AcThP₂ in R3̄m / DFT-r2SCAN / V/N 28.0 Å³ per atom
Li₂ThCl₆ in P3̄1m / DFT-r2SCAN / mass per unit volume 3.48 g/cc / energy relative to the most stable decomposition products 27 meV per atom / cohesive energy (E_coh) 4.17 eV atom⁻¹
LuFeB₂ in Pnma / DFT-PBE / net magnetic moment μ 0.24 μB/atom
Ta₅As₄ in I4/m / DFT-r2SCAN / V/N 18.5 Å³ per atom; vs expt.: volume 18.29 Å³/atom (diffraction)
LuPd2CdSb2 in P-4m2 / DFT-PBEsol / ω_log 11.4 meV / electron–phonon coupling constant times mean square phonon energy 45 meV²
Na2PdF6 in P321 / DFT-r2SCAN / e33,max 0.05 C/m² / largest d33 over all crystal orientations 1.8 pC/N / maximum longitudinal piezoelectric voltage coefficient 44.0 mV m/N / highest piezoelectric charge constant in shear 3.7 pC/N / hydrostatic piezoelectric coefficient dh 0.0 pC/N / maximum thickness-extensional electromechanical coupling k_t² 0.1 %
Zr(OH)₂F₂·5H₂O in P1̄ / r2SCAN+rVV10 (remark: without LO-TO splitting) / maximum zone-center phonon frequency (no LO-TO splitting) 3756 cm^-1
WSb2O6 in Pc, gap: HSE06, wavelength: 1310, thickness: 500 / DFT-r2SCAN / computed Kane parameter Ep for the transition across the lowest direct bandgap 0.01 eV
Pb₂OF₂ in P4₂/mcm / r2SCAN, of the electrons alone, at long wavelengths / refractive index (RI) 1.917 / birefringence magnitude 0.066
BaSrTa₂O₇ in Immm / G0W0 from r2SCAN (with r2SCAN's spin-orbit coupling added) / computed direct bandgap Eg,dir (G0W0 with SOC) 4.67 eV / smallest vertical gap minus band gap by single-shot GW including spin-orbit effects 0.47 eV
TiGeO₃ in R3̄ / DFT-HSE06 / computed electronic band gap 1.92 eV
BaLa7Bi8 in Pmmm / r2SCAN+rVV10 / net magnetic moment μ 0.00 μB/atom